Simulation summary

According to SevenNet-0 (machine-learned potential), TaWCN [P3m1] has a GH of 90.63 GPa, an aggregate Young's modulus Y (VRH) of 247.5 GPa, a C11 of 462.4 GPa, a C12 of 284.9 GPa, a C13 of 175.7 GPa and a C33 of 559.2 GPa.
At the GFN1-xTB (tight binding) level, ordered AlP0.5As0.5 [P3m1] (strained +1.2% in shear between [0001] and [1-100]) shows a strain energy of 0.253 meV/atom and a shear component of the stress tensor of 0.313 GPa.
In experiments on AgGaO2 (Pna21), the volume is 13.59 Å³/atom (293 K, diffraction). According to LDA, silver gallium oxide (AgGaO2) [R3m] has a volume per atom of 12.9 Å³ per atom.
At the r²SCAN level, GeSi7 [I-42m] shows a volume per atom of 20.4 Å³ per atom.
At the PET-OMAD-S (machine-learned potential) level, Mg5Au [R32] shows an enthalpy of formation of -0.19 eV/atom.
At the PBEsol level, a 2D sheet of molybdenum disulphide (MoS2) (biaxially strained in plane by +2.4%) shows a lowest zone-centre optic mode frequency (negative when imaginary) of 278.0 1/cm.
According to PBEsol, KLaNBr [R3m] (biaxially strained by +1.6% in the (11-20) plane) has an ε(0) of 13.7.
At the HSE06@PBE level, a 2D sheet of ZrSnS4 (uniaxially strained in-plane by +2.4%, normal to a shortest lattice vector, remaining dimensions unchanged) shows an ionization energy of 7.20 eV.
According to vdW-DF-cx, Ta5VC6 [P-3m1] has a DOS within ~0.4 eV of EF of 0.363 states/eV per atom.
At the WC level, Co2ZnO3 [C2/m] (no spin) (remark: doubtful: it includes the strain energy of another functional's geometry) shows a total energy with respect to the ferromagnetically initialised solution of 324.8 meV per Co atom.
According to PET-OMat-S (machine-learned potential), ordered IrGe0.5Si0.5 [P2_1] has a lowest zone-centre optic mode frequency (negative when imaginary) of 84.57 1/cm.
At the PBE level, PtCuAl2 [P2_1] (strained +1.2% in shear between [100] and [010]) shows a DOS within ~0.2 eV of EF of 0.255 states/eV per atom.
At the MACE-MPA-0 (machine-learned potential) level, Tl2ClI [Amm2] (-3% uniaxial strain along [100]) shows a lowest zone-centre optic mode frequency (negative when imaginary) of -31.99 1/cm.
In the lab, Ge (Fd-3m) shows a volume of 22.64 Å³/atom (298 K, diffraction). According to PET-OMAD-S (machine-learned potential), diamond-cubic germanium has a volume per atom of 22.8 Å³ per atom.
According to SevenNet-0 (machine-learned potential), cerium(IV) germanate (CeGeO4) [I4_1/a] has a compression modulus of 144 GPa.
According to SCAN, CoIr2NiSi4 [Pm] has a DOS within ~0.2 eV of EF of 0.280 states/eV per atom.
At the PBE level, LuAlO3 [C2/m] (at 4 GPa) shows a longest O bond length in the first coordination shell of 2.381 Å and a dilatation ΔV/V of -2.800 %.
At the r²SCAN level, TiSiC2 [P3m1] shows an enthalpy of formation of -0.27 eV/atom.
According to r²SCAN, ordered Ta0.5Nb0.5TiSi2 [Pmmm] (at p = 2.5 GPa) has a volume per atom of 14.9 Å³ per atom.
According to PBEsol, Al3PAs2 [Cc] has an enthalpy of formation of -0.48 eV/atom.
At the PBEsol+D3(BJ) level, HgZnS2 [Cm] (+1.5% biaxial strain in the (010) plane, other dimensions held) shows a strain energy of 4.946 meV/atom and a half-trace of the in-plane stress tensor (compression negative) of 2.318 GPa.
At the SevenNet-l3i5 (machine-learned potential) level, Zr2HfN3 [Immm] (remark: without LO-TO splitting) shows a highest phonon wavenumber at q = 0 (without LO–TO splitting) of 477 1/cm.
At the PET-OMat-S (machine-learned potential) level, Nb3VC2 [P3m1] (strained +1.2% in shear between [0001] and [11-20]) shows a lowest zone-centre optic mode frequency (negative when imaginary) of 53.04 1/cm.
According to rigid-ion Morse (force field), LiNbO3-type magnesium metatitanate [R3c] has a GH of 103.8 GPa, an aggregate Young's modulus Y (VRH) of 264.3 GPa, a C11 of 344.8 GPa, a C12 of 127.0 GPa, a C13 of 119.3 GPa and a C33 of 333.2 GPa.
At the GFN1-xTB (tight binding) level, a 2D sheet of titanium diselenide (TiSe2) shows an average in-plane Young's modulus Y2D of 35.71 N/m.
According to r²SCAN, VHf2NbC4 [Pmmm] (biaxially strained by -3% in the (001) plane) has an a of 3.086 Å, a lattice parameter b of 4.345 Å, a c-axis lattice parameter of 6.461 Å, a crystal density of 10.52 g/cm^3, a mean NN distance of 2.172 Å and a minimum first-shell distance around V of 2.172 Å.
Experimentally, BP (F-43m) has a = 4.538 Å (zinc blende, single crystal, 100 K, single-crystal XRD) and a density of 2.97 g/cm³ (cubic). According to PBEsol, zinc-blende boron phosphide [F-43m] has an a of 4.521 Å, a crystal density of 3.003 g/cm^3, a mean NN distance of 1.958 Å, a minimum first-shell distance around P of 1.958 Å and a longest P bond length in the first coordination shell of 1.958 Å.
At the PET-OMat-S (machine-learned potential) level, In4Al2P3As3 [Pmm2] (-3% (001) biaxial strain, out-of-plane dimension fixed) shows a strain energy of 20.99 meV/atom and a half-trace of the in-plane stress tensor (compression negative) of -4.638 GPa.
According to PBE+SOC, ordered Ba0.25Ca0.75 [Fm-3m] has a compression modulus of 14 GPa.
Experiment gives unstrained PbTiO3 (P4mm) a volume of 12.62 Å³/atom (298 K, diffraction). According to PBEsol, tetragonal PTO [P4mm] (biaxially strained by +1.6% in the (001) plane) has a volume per atom of 12.5 Å³ per atom.
At the PBE+D3(BJ) level, yttrium(III) iodide (YI3) [P-31m] shows a lowest zone-centre optic mode frequency (negative when imaginary) of 42.66 1/cm, a ⟨ε∞⟩ of 4.569, a long-wavelength refractive index n∞ averaged over polarisation directions of 2.138 and a refractive index difference ne − no of -0.128.
At the PBEsol0 level, LuScAl2O6 [I-42m] (constrained to the LaScAl2O6 lattice) shows a calculated bandgap energy of 5.29 eV.